DFT results

B2 YIr [Pm-3m]
functional: DFT-r2SCAN
volume: 20 Å³/atom
measured: volume = 19.65 Å³/atom (diffraction)

Y2Mo4O15 [P21/c], single point on the r2SCAN geometry
functional: r2SCANh
theoretical band gap: 4.6 eV
measured: optical gap = 3.5 eV (roughly, from a Tauc plot for an indirect gap, at an unstated temperature, by diffuse reflectance, on a powder)

CuCrO2 [R-3m]
functional: MS2
formation energy: -1.6 eV/atom
measured: formation enthalpy = -670.8 kJ/mol (delafossite 3R, powder, 298 K, third-law analysis of literature emf data with measured heat capacity)

Ho-211 (BaHo2CuO5)
functional: DFT-HSE06
formation energy: -2.9 eV/atom

BN [F-43m]
functional: PBE0
isotropic shear modulus: 413 GPa
isotropic Young's modulus: 924 GPa
isotropic Poisson's ratio: 0.119
elastic constant C11: 841 GPa
elastic constant C12: 186 GPa
elastic constant C13: 186 GPa
measured: shear modulus = 399 GPa (zincblende, single crystal, Brillouin scattering), Young's modulus = 850 GPa (cubic, polycrystal, bulk, 100 nm indent depth, nanoindentation), Poisson's ratio = 0.15 (cubic), C11 = 820 GPa, C12 = 190 GPa (cubic (c-BN))

zincblende BeS
functional: DFT-r2SCAN
formation energy: -1.2 eV/atom
measured: formation enthalpy = -238 kJ/mol (298 K)

ZrSiS [P4/nmm]
functional: PBE0
remark: without LO-TO splitting
highest zone-center phonon: 348 cm-1
measured: highest zone-centre phonon = 347 cm⁻¹ (tetragonal PbFCl-type, single crystal, 300 K, Raman spectroscopy)

PrLuSe3 [Cmcm], structure from r2SCAN with the rVV10 vdW correction
functional: PBE0
remark: 4f levels left out
theoretical least direct gap: 2.23 eV

pyrite-type OsTe2
functional: DFT-PBEsol
formation energy: -0.1 eV/atom

NaSc(SeO3)2 [Pnma]
functional: DFT-HSE06
theoretical band gap: 5.5 eV
measured: optical gap = 5.5 eV (298 K, UV-vis diffuse reflectance)

zinc-blende GaP [F-43m]
functional: DFT-HSE06
Debye temperature: 452 K
measured: Debye temperature = 445 K (zincblende)

magnesite (MgCO3)
functional: r2SCANh, Reuss's bound, as under hydrostatic pressure
bulk modulus: 115 GPa
measured: bulk modulus = 107 GPa (calcite structure, powder, 300 K, high-pressure energy-dispersive XRD)